DFT (r2SCAN) gives Li5Ga2 in C2/m a cell volume per atom of 15.8 Å³/atom. DFT (r2SCAN) predicts that Mn3Se4 in C2/m has a cell volume per atom of 21.2 Å³/atom. DFT (r2SCAN) gives HfTi2NbGe in I4/mmm a calculated band gap of 0.00 eV. r2SCAN+rVV10 predicts that NaSc2VSe4 in P2/m has a cell volume per atom of 20.6 Å³/atom. DFT (PBE) predicts that KLiCrO4 in P6_3 has a net magnetic moment μ of 0.00 μB/atom. HSE06+D3 predicts that CaSnF4 in P4/nmm has a cell volume per atom of 14.5 Å³/atom. DFT (PBEsol) gives PbGe2O6 in P-31m a calculated band gap of 0.00 eV. r2SCAN+U predicts that NiFeF6 in C2/m has a ΔHf of -2.21 eV/atom. DFT (r2SCAN) gives Sc2CrBe3 in R-3m (non-spin-polarized) a calculated band gap of 0.00 eV. DFT (r2SCAN) gives Zr5TiO2 in P222_1 a ΔHf of -1.49 eV/atom. As measured, ErFe2B2 (I4/mmm) has a volume of 11.60 Å³/atom (diffraction). DFT (PBE) predicts that ErFe2B2 in I4/mmm has a cell volume per atom of 12.0 Å³/atom. DFT (PBE) gives YbHfO3 in Pm-3m a net magnetic moment μ of 0.00 μB/atom.